Computed values

GLLB-SC run on HfSi2O6 in No. 21, pressurized to 4 GPa finished: calculated electronic band gap = 9.16 eV
PBEsol run on TiPBr, atomically thin sheet, in-plane uniaxial ε = +3%, ⊥ shortest lattice translation (remark: doubtful) finished: near-Fermi-level density of states (DOS, window half-width ≈ 0.2 eV) = 0.180 states/eV per atom
PBE run on Si7Ge4Sn3 in Cm finished: E_form = 0.09 eV/atom
r2SCAN run on hcp Mg in P63/mmc, at 3 GPa finished: relative volume variation = -6.345 %
PBE run on HfSn3O8 in Pmmm, at 3 GPa finished: conduction-band effective mass = 0.20 m_e
PBEsol run on Zn4SeTe3 in No. 25 (remark: doubtful) finished: m_h* (harmonic average over directions) = 0.192 m_e
PET-OMat-S (machine-learned potential) run on AgAuSb in No. 129 finished: E_form = 0.07 eV/atom
SevenNet-0 (machine-learned potential) run on HfSiC2 in No. 186 finished: bulk elastic modulus = 191 GPa
PBEsol run on RhCo4 in No. 166 finished: maximum site-projected spin moment = 1.839 μ_B
SevenNet-0 (machine-learned potential) run on zinc germanium arsenide in No. 115 finished: elastic Debye temperature θ_D = 220.8 K [lab value: ZnGeAs2 (I-42d): Debye temperature = 263 K (from elastic constants)]
PBEsol run on MgCdCl4, atomically thin sheet, in-plane uniaxial ε = +1%, ⊥ shortest lattice translation finished: calculated electronic band gap = 4.34 eV
rev-vdW-DF2 run on WNb2ReS8 in No. 25 finished: average volume per atom = 18.4 Å³ per atom
PBEsol run on Hf3P2S3 in No. 189 finished: near-Fermi-level density of states (DOS, window half-width ≈ 0.2 eV) = 0.154 states/eV per atom
PBEsol run on L12 Ni3Pd, non-spin-polarized finished: average volume per atom = 11.5 Å³ per atom
HSE06@PBE run on Ga2PAs in No. 8, (100) in-plane biaxial strain of -3%, no out-of-plane cell relaxation finished: calculated electronic band gap = 1.64 eV [lab value: unstrained Ga2PAs (alloy, F-43m): band gap = 2.0 eV (300 K)]
r2SCAN run on perovskite YGaO3 in Pnma finished: conduction-band effective mass = 0.47 m_e
PBE run on Ta4NbN5 in Amm2, -3% biaxial strain in the (001) plane, other dimensions held (remark: doubtful) finished: near-Fermi-level density of states (DOS, window half-width ≈ 0.2 eV) = 0.051 states/eV per atom
PET-MAD-S 1.6 (machine-learned potential) run on SnHgSeTe in No. 25 finished: Hill shear modulus = 11.61 GPa, Hill-averaged Young's modulus = 30.26 GPa, VRH Poisson's ratio = 0.303, v_L (polycrystal) = 2.373 km s⁻¹, polycrystalline transverse sound velocity = 1.261 km s⁻¹, elastic Debye temperature θ_D = 135.2 K
PBEsol run on Nb2CSn MAX phase in No. 194 finished: E_form = -0.55 eV/atom
PBEsol run on WAlB3 in Cm, on the lattice of CrAlB3 finished: average nearest-neighbor distance = 1.903 Å, mean distance d_avg of the 11 nearest atoms from the W site = 2.291 Å
r2SCAN run on Si3GeGa2 in No. 22, cell parameters taken from Si3GeTa2 finished: average nearest-neighbor distance = 2.525 Å, mean distance d_avg of the 10 nearest atoms from the Ga site = 2.851 Å
PBEsol run on GeHf3C3Sn in No. 160 finished: average volume per atom = 17.6 Å³ per atom
SevenNet-l3i5 (machine-learned potential) run on rutile vanadium dioxide in No. 136 (remark: doubtful: it relaxed to a cell whose proportions differ from the given one's by over 8%) finished: average volume per atom = 10.3 Å³ per atom [lab value: volume = 9.77 Å³/atom (diffraction)]
LDA run on Ni2GeSi in No. 26 finished: longest Ni–neighbour distance in the first coordination sphere = 2.704 Å